First-principles data

In the lab, Sb2Te3 (R-3m) shows a volume of 31.24 Å³/atom (diffraction). PBE+D3(BJ) predicts that Sb2Te3 (R-3m) has a volume of 31.2 Å³ per atom. GFN1-xTB (tight binding) predicts that TaMo3S5Se3 (Pm) (+0.75% uniaxial strain along [001]) has a volume of 18.2 Å³ per atom. LDA predicts that TaVS5 (Pm) (under 6 GPa pressure) has a volume of 16.9 Å³ per atom. r2SCAN predicts that LuF3 (P-3m1) (-1.2% uniaxial strain along [0001]) has a volume of 13.7 Å³ per atom. LDA gives MgIn2GeO6 (P-6m2) (under 8 GPa pressure) a volume of 11.0 Å³ per atom. PET-MAD-S 1.6 (machine-learned potential) predicts that KSr2AsI2 (P-6m2) has a volume of 38.1 Å³ per atom. PBE+D3(BJ) predicts that VTeClBr (Imm2) has a volume of 24.8 Å³ per atom. PBE+D3(BJ) predicts that RbK5I6 (C2/m) has a volume of 43.6 Å³ per atom. In the lab, VSi2 (P6422) shows a volume of 12.82 Å³/atom (diffraction). PBE predicts that VSi2 (I4/mmm) has a volume of 12.8 Å³ per atom. PBE+D3(BJ) predicts that Al2B2N3As (R3m) has a volume of 10.2 Å³ per atom. EAM (force field) gives Fe3Co2 (Fmmm) a volume of 11.5 Å³ per atom. PBE predicts that BaSrAl7Ge (P4mm) has a volume of 22.9 Å³ per atom. PBE predicts that Ga4PAsSb2 (P1) has a volume of 26.0 Å³ per atom. PBE gives Fe2Si5 (P4/mmm) a volume of 13.2 Å³ per atom. PBEsol predicts that Fe6PtNi (P4/mmm) (biaxial ε∥ = -1%, (001) plane) has a volume of 11.8 Å³ per atom. PBE predicts that Ti2PBr (P-6m2) (biaxial ε∥ = +1%, (0001) plane) has a volume of 17.3 Å³ per atom. Measurements on unstrained SiC (F-43m) find a volume of 10.35 Å³/atom (diffraction). PBE+D3(BJ) gives 3C-SiC (biaxial ε∥ = +2%, (001) plane) a volume of 10.6 Å³ per atom. As measured, LaNbO4 (C2/c) has a volume of 13.85 Å³/atom (diffraction). MACE-MPA-0 (machine-learned potential) predicts that LaNbO4 (P-4m2) has a volume of 12.8 Å³ per atom. PBE+U predicts that CsHgNiF6 (Imma) has a volume of 17.3 Å³ per atom. PBE+D3(BJ) predicts that Cs2NaGaF6 (Fm-3m) has a volume of 16.8 Å³ per atom. When unstrained Ru (P63/mmc) is measured, the volume is 13.57 Å³/atom (diffraction). PBEsol predicts that hexagonal close-packed Ru (biaxial ε∥ = -0.5%, (0001) plane) has a volume of 13.2 Å³ per atom. PBE predicts that Fe6GaSn (P-6m2) (spin polarisation off) has a volume of 12.1 Å³ per atom. Experimentally, unstrained Ta5N6 (P63/mcm) has a volume of 10.92 Å³/atom (diffraction). PBE gives Ta5N6 (P6_3/mcm) (+1% strain applied along the [11-20] axis) a volume of 11.3 Å³ per atom. PET-MAD-S 1.6 (machine-learned potential) predicts that ordered Ta0.125Nb0.875N (Fmm2) (-3% strain applied along the [001] axis) has a volume of 10.7 Å³ per atom. SevenNet-l3i5 (machine-learned potential) gives ZnSnO3 (R32) (biaxial ε∥ = -2.4%, (0001) plane) a volume of 11.6 Å³ per atom. MACE-MPA-0 (machine-learned potential) gives PbHg2Zn2S5 (Imm2) a volume of 25.1 Å³ per atom. In experiments on KBiO2 (C2/c), the volume is 18.92 Å³/atom (diffraction). MACE-MPA-0 (machine-learned potential) gives KBiO2 (R-3m) a volume of 18.2 Å³ per atom. GFN1-xTB (tight binding) gives ordered Ge0.4Si0.6 (R-3m) (biaxial ε∥ = +1.5%, (11-20) plane) a volume of 23.2 Å³ per atom. MACE-MPA-0 (machine-learned potential) predicts that NbVCSi (R3m) has a volume of 13.1 Å³ per atom. PET-OMat-S (machine-learned potential) gives Si3Ge8C (Pm) a volume of 20.5 Å³ per atom. SevenNet-l3i5 (machine-learned potential) gives ordered NiGe0.25Si0.75 (R3) a volume of 11.9 Å³ per atom. SevenNet-0 (machine-learned potential) predicts that Co3Pd (P-6m2) has a volume of 12.3 Å³ per atom.